Calculated properties

delafossite PdCoO2 (R-3m), (11-20) surface, 8.4 Å film by PBEsol => work function Φ 4.70 eV [measured: PdCoO2 (R-3m): work function = 7.8 eV (single crystal, (0001) face, scanning tunnelling microscopy)]
HfSiC$_2$ (R3m), neutral silicon on the hafnium site, vs. pure elements, 28 atoms/cell by revTPSS (remark: doubtful: it includes the strain energy of another functional's geometry) => formation energy 0.30 eV
Sb$_3$GaSe$_3$STe$_2$, ultrathin sheet by PET-MAD-S 1.6 (machine-learned potential) (remark: doubtful: it relaxed to a cell whose proportions differ from the given one's by over 8%) => E$_{mix}$ (reference: Sb$_3$GaSe$_4$Te$_2$ and Sb$_3$GaS$_4$Te$_2$ sheets of the same type) -5.380 meV per atom
ordered Sn$_{0.25}$Ge$_{0.75}$ (P6$_3$mc), phosphorus substituting for germanium (next to 3 Ge and 1 Sn), 1/24 substitution by B3LYP (remark: doubtful) => total magnetic moment per cell 0.005 Bohr magnetons, highest spin magnetic moment among all atomic sites 0.000 Bohr magnetons
NiSi, thin (010)-oriented layer, t ≈ 10 Å, outermost Ni atoms replaced with Pt by PBE => N(E) within ~0.2 eV of E$_F$ 0.282 states/eV per atom
Hf$_3$SnS$_6$Se$_2$, ultrathin sheet by rev-vdW-DF2 (remark: doubtful: it includes the strain energy of another functional's geometry) => E$_{form}$ -1.25 eV atom⁻¹
MgCd$_2$ZnS$_4$ (P3m1) by LDA => calculated maximum gap around the Fermi energy 1.296 eV, calculated HOMO-LUMO energy gap ΔE$_{HL}$ 1.296 eV
NiGe, thin (100)-oriented layer, t ≈ 8 Å, outermost Ge atoms replaced with Al by r2SCAN => work function Φ 4.27 eV
ordered Al$_{0.75}$In$_{0.25}$ (I4/mmm), neutral indium on the aluminum site (site 1 of 2), 36-site supercell by r2SCAN => N(E) within ~0.4 eV of E$_F$ 0.419 states/eV per atom
ordered Mg$_{0.75}$Zn$_{0.25}$O (R$\bar{3}$m) by vdW-DF-cx => calculated E$_g$^dir 3.456 eV
CoNiB (Fmmm) by MACE-MPA-0 (machine-learned potential) => wavenumber of the lowest-lying optical phonon at the Brillouin zone centre (negative if imaginary) 124.5 cm-1
TaNbCN (R3m), neutral carbon self-interstitial, 28-site supercell by LDA => N(E) within ~0.4 eV of E$_F$ 0.315 states/eV per atom
IrPd$_2$NiGe$_2$ (P$\bar{4}$m2), (001) surface, 19.1 Å slab by optB88-vdW => N(E) within ~0.2 eV of E$_F$ 0.438 states/eV per atom
Pb3SSeTe (P3m1), Al on the Pb site (Al_Pb) (next to 3 S and 3 Te), 1 out of 12 by HSE06 (remark: doubtful) => total magnetic moment per cell 0.500 Bohr magnetons, highest spin magnetic moment among all atomic sites 0.046 Bohr magnetons
CrNb$_2$CN$_2$ (Immm), (001) surface, 18.4 Å slab by PBEsol => N(E) within ~0.2 eV of E$_F$ 0.481 states/eV per atom, DOS spin polarization near E$_F$ 8.00 %, highest spin magnetic moment among all atomic sites 1.862 Bohr magnetons
In$_4$Ga$_4$As$_6$SbP (Pm) by PBE+D3(BJ) (remark: doubtful: it includes the strain energy of another functional's geometry) => enthalpy of mixing ΔH$_{mix}$ from the R3m end members In$_2$Ga$_2$As$_3$Sb and In$_2$Ga$_2$As$_3$P 3.322 meV per atom
AuHO$_2$ (Pmn2$_1$) by rVV10 => calculated E$_g$^dir 1.574 eV
Ba$_2$OS (P3m1) by PBE => a 4.612 Å, c-axis lattice parameter 7.552 Å, volumetric mass density 3.852 g/cm3, average nearest-neighbor distance 2.703 Å, minimum interatomic distance 2.555 Å
VNbO4 (I-4m2) by PBEsol => net magnetization 0.30 μ_B/atom
rutile HfO$_2$ (P4$_2$/mnm), (001) surface, 8.0 Å slab by HSE06@PBE => IP 6.45 eV
In$_2$Ga$_3$P$_2$As$_3$ (Cm), neutral gallium vacancy (next to 2 As and 2 P), 30-site supercell by PBE (remark: doubtful) => total magnetic moment per cell 0.211 Bohr magnetons, highest spin magnetic moment among all atomic sites 0.046 Bohr magnetons
CrFe$_2$Al (Fm$\bar{3}$m), (110) surface, 4.0 Å slab by PBEsol (remark: doubtful) => N(E) within ~0.2 eV of E$_F$ 1.175 states/eV per atom, DOS spin polarization near E$_F$ -4.71 %, highest spin magnetic moment among all atomic sites 1.425 Bohr magnetons
W2S3Te (Pmn21), sheet, 1 layer by PET-OMAD-S+D3(BJ) (machine-learned potential) => E$_{form}$ -0.59 eV atom⁻¹
rock-salt NaBr, (110) surface, 10.6 Å slab by PET-MAD-S 1.6 (machine-learned potential) => γ$_{surf}$ 0.33 J m⁻² [measured: NaBr (Fm-3m): surface energy = 0.178 J/m² ((001) face, extrapolated to 0 K, cleavage or contact angle)]
ordered Mg$_{0.75}$Cd$_{0.25}$S (R3m), indium substituting for cadmium, biaxial ε$_∥$ = -1.5% on (111), doping level 1/4 by r2SCAN (remark: doubtful) => total magnetic moment per cell 0.926 Bohr magnetons
ordered Sn$_{0.0625}$Ge$_{0.9375}$ (P3m1), neutral tin self-interstitial, in the tin-rich limit, using a cell of 48 atoms by LAK (remark: doubtful: it includes the strain energy of another functional's geometry) => formation energy 4.82 eV
SrCa$_2$PbO (P4/mmm) by PBE+D3(BJ) => E$_{form}$ -1.59 eV atom⁻¹
LaCuOSe (P4/nmm), (100) surface, 6.0 Å film by vdW-DF-C09 => calculated electronic band gap 1.20 eV [measured: bulk LaCuOSe (P4/nmm): band gap = 2.82 eV]
YCuAsP (P4/nmm) by LDA => N(E) within ~0.4 eV of E$_F$ 0.225 states/eV per atom
ordered Ta$_{0.5}$Nb$_{0.5}$N (P$\bar{3}$m1), (10$\bar{1}$0) surface, 10.0 Å slab by WC => work function Φ 4.02 eV
Fe$_2$Co$_2$PtNi (P4/mmm), (110) surface, 6.1 Å slab by PBE => γ$_{surf}$ 1.96 J m⁻²
MgZnO2 (Pmc21) by PBEsol+D3(BJ) => calculated maximum gap around the Fermi energy 2.039 eV, calculated HOMO-LUMO energy gap ΔE$_{HL}$ 2.039 eV [measured: Mg0.5Zn0.5O (alloy): band gap = 4.5 eV (film)]